Calculated properties

At the DFT-PBEsol level, ClHSTl2 in P4mm, tetragonal shows an E_f of -0.49 eV atom⁻¹.

At the DFT (r2SCAN) level, CuInSTe in I212121 shows an E_f of -0.46 eV atom⁻¹.

According to PET-MAD-S 1.6 (machine-learned potential), Al2GaInN4 in R3m, rhombohedral has an E_f of -0.93 eV atom⁻¹.

At the vdW-DF-C09 level, θ-Al2Cu shows an E_f of -0.16 eV atom⁻¹. As measured, Al2Cu (I4/mcm) has a formation enthalpy of -9.75 kcal/mol, or -0.141 eV/atom (298 K).

At the r2SCAN-L level, MgCdZnTe3 in P63mc (remark: doubtful: it includes the strain energy of another functional's geometry) shows an E_f of -0.67 eV atom⁻¹.

According to r2SCAN+SOC, AlB3P2Sb2 in P3m1, trigonal has an E_f of 0.04 eV atom⁻¹.

According to WC, Bi2GaIn2P in P3m1, trigonal (remark: doubtful: it includes the strain energy of another functional's geometry) has an E_f of 0.03 eV atom⁻¹.

At the MACE-MPA-0 (machine-learned potential) level, C4CoHgN4SSe3 in P1, triclinic shows an E_f of 0.21 eV atom⁻¹.

At the DFT-PBEsol level, CHf3Zr in Pm-3m, cubic shows an E_f of -0.28 eV atom⁻¹.

According to optB88-vdW, AgBaGa6 in P4/mmm, tetragonal has an E_f of -0.31 eV atom⁻¹.

According to hybrid DFT (HSE06), PbGe2Si7 in R3m (remark: doubtful: it includes the strain energy of another functional's geometry) has an E_f of 0.15 eV atom⁻¹.

According to PET-OMat-S+D3(BJ) (machine-learned potential), Br3Cl2IY2 in P1, triclinic has an E_f of -2.25 eV atom⁻¹.

At the PET-OMAD-S (machine-learned potential) level, KRbSb2Zn2 in P-3m1, trigonal shows an E_f of -0.37 eV atom⁻¹.

At the DFT (r2SCAN) level, Al3GaPt4 in P4/mmm, tetragonal shows an E_f of -0.86 eV atom⁻¹.

At the DFT-PBEsol level, ScPdGa5 in P4/mmm shows an E_f of -0.52 eV atom⁻¹.

At the MACE-MPA-0 (machine-learned potential) level, WRu3 in Pm-3m shows an E_f of -0.03 eV atom⁻¹.

According to DFT (LDA), SnPbS2 in Pm has an E_f of -0.58 eV atom⁻¹.

According to DFT (LDA), AsMgPd5 in P4/mmm, tetragonal (remark: doubtful: it includes the strain energy of another functional's geometry) has an E_f of -0.50 eV atom⁻¹.

According to vdW-DF3-opt2, Ag2CaCl4 in C2/m, monoclinic has an E_f of -1.42 eV atom⁻¹.

According to DFT-PBEsol, Ag2AuLa2Zn in Cm, monoclinic has an E_f of -0.45 eV atom⁻¹.

At the PET-OMAD-S (machine-learned potential) level, Ti3Pd in Pm-3n shows an E_f of -0.38 eV atom⁻¹.

At the vdW-DF-C09 level, AgNi2Pt3 in P4/mmm, tetragonal (remark: doubtful: it includes the strain energy of another functional's geometry) shows an E_f of -0.04 eV atom⁻¹.

At the r2SCAN+SOC level, CdCl3Fr in Pm-3m, cubic shows an E_f of -1.77 eV atom⁻¹.

At the hybrid DFT (HSE06) level, Mo2Si4TaTi in Pmm2, orthorhombic (remark: doubtful: it includes the strain energy of another functional's geometry) shows an E_f of -0.34 eV atom⁻¹.

According to DFT-PBEsol, Cu2CdSnSSe3 in Cm has an E_f of -0.36 eV atom⁻¹.

At the MACE-MPA-0 (machine-learned potential) level, AlFe6Ga3V2 in Immm, orthorhombic shows an E_f of -0.25 eV atom⁻¹.

At the r2SCAN+rVV10 level, B2O4Zn in C2/c, monoclinic shows an E_f of -2.34 eV atom⁻¹.

At the r2SCAN+rVV10 level, PtSb2 in Fm-3m, cubic shows an E_f of -0.22 eV atom⁻¹. Experiment gives PtSb2 (Pa-3) a formation enthalpy of -161 kJ/mol (at 298 K, by direct synthesis calorimetry).

At the DFT-PBEsol level, Ga4In2La2PdPt in C222, orthorhombic shows an E_f of -0.69 eV atom⁻¹.

According to optB88-vdW, As2B3InSb2 in Amm2, orthorhombic has an E_f of 0.43 eV atom⁻¹.

At the SCAN level, S2Se4Sn2Te in C2, monoclinic (remark: doubtful: it includes the strain energy of another functional's geometry) shows an E_f of -0.25 eV atom⁻¹.

At the MACE-MPA-0+D3(BJ) (machine-learned potential) level, Rb2LiSb in F-43m shows an E_f of -0.34 eV atom⁻¹.